{"compound": "Hf1 Sb1", "space_group": "#198", "method": "PET-OMat-S (machine-learned potential)", "bulk modulus [GPa]": 107}
{"compound": "Hf2V2SSe7", "space_group": "P3m1", "method": "HSE06+D3(BJ)", "largest spin moment on one atom [μB]": 1.459}
{"compound": "ordered In0.25Ga0.75P0.25Sb0.75", "space_group": "#25", "method": "DFT (PBEsol)", "density of states within about 0.2 eV of the Fermi level [states/eV per atom]": 0.036}
{"compound": "A15 niobium stannide", "space_group": "#223", "system": "uniaxial strain ε = +1.6% along [001]", "method": "hybrid DFT (HSE06)", "volume [Å³ per atom]": 18.4, "experiment": "unstrained Nb3Sn (Pm-3n): volume 18.33 Å³/atom (diffraction)"}